RuPdNi2Ge4 in Pm, +1.5% biaxial strain in the (100) plane | MACE-MPA-0 (machine-learned potential) | volume 15.1 Å^3/atom
ZrTi2MoN4 in P4/mmm | MACE-MPA-0 (machine-learned potential) | volume 10.6 Å^3/atom
Ge2Ga2Se5 in P-3m1, at 6 GPa | rev-vdW-DF2 | volume 20.1 Å^3/atom
Sc<sub>2</sub>Se<sub>3</sub> in R-3m | LDA | volume 22.6 Å^3/atom
CrTaTe4 in #10, magnetic ordering: ferromagnetic | rev-vdW-DF2 | volume 26.6 Å^3/atom
WRuIr<sub>2</sub>O<sub>8</sub> in Cmmm, biaxially strained by -1% in the (010) plane | PET-OMat-S (machine-learned potential) | volume 11.0 Å^3/atom
cubic Ag2O in Pn-3m | revTPSS | volume 17.9 Å^3/atom [expt.: volume = 17.98 Å³/atom (diffraction)]
HfZr2N3 in I4/mmm, -2% biaxial strain in the (100) plane | PET-MAD-S 1.6 (machine-learned potential) | volume 11.7 Å^3/atom